{"compound": "BiSbTe3", "space_group": "R3m", "system": "uniaxial strain ε = -4.5% along [11-20]", "method": "PBE0", "remark": "doubtful: the step to a band edge, which was taken from another method's bands, may not hold here", "calculated band gap Eg [eV]": 0.5}
{"compound": "Nd2O2Se", "space_group": "P-3m1", "system": "biaxial ε∥ = -2%, (0001) plane", "method": "PBE", "cell parameter a [angstrom]": 3.913, "unit-cell parameter c [angstrom]": 7.131, "density [g/cm^3]": 7.015, "average distance from each atom to its closest neighbor [angstrom]": 2.486, "shortest O–neighbor distance in the first coordination shell [angstrom]": 2.345, "maximum first-shell O–neighbour separation r_max [angstrom]": 2.398, "expt.": "unstrained Nd2O2Se (P-3m1): a = 3.975, c = 6.985 Å (diffraction)"}
{"compound": "wurtzite GaN", "system": "+2% equibiaxial strain in (0001), other strain components zero", "method": "r2SCAN", "me* [m_e]": 0.17, "expt.": "unstrained GaN (wurtzite, P63mc): electron mass 0.2 m_e"}
{"compound": "CdI2-type RhTe2", "method": "LDA", "mean density of states in a window of roughly ±0.2 eV centred on EF [states/eV per atom]": 0.544, "avg. Fermi velocity vF [10⁵ m/s]": 6.579}
{"compound": "Fe3Co2Ni", "space_group": "P2/m", "system": "biaxial ε∥ = +2%, (100) plane", "method": "MEAM (force field)", "strain energy Es [meV per atom]": 9.976, "average in-plane normal stress (+ tensile, − compressive) [GPa]": 6.590}
{"compound": "WMo3S8", "space_group": "Pmm2", "system": "+2% biaxial strain in the (010) plane", "method": "PBE+D3(BJ)", "harmonic mean of the directional hole effective masses [m_e]": 0.622, "strain energy Es [meV per atom]": 11.41, "average in-plane normal stress (+ tensile, − compressive) [GPa]": 5.331}
{"compound": "VNbC2", "space_group": "R-3m", "method": "PBE", "mean atomic volume [Å³/atom]": 10}
{"compound": "V4TiCN4", "space_group": "P3m1", "method": "PBE", "density [g/cm^3]": 5.905, "average distance from each atom to its closest neighbor [angstrom]": 2.070, "cell parameter a [angstrom]": 2.789, "unit-cell parameter c [angstrom]": 13.34, "⟨dNN⟩ (V site, 6-fold coordination) [angstrom]": 2.075}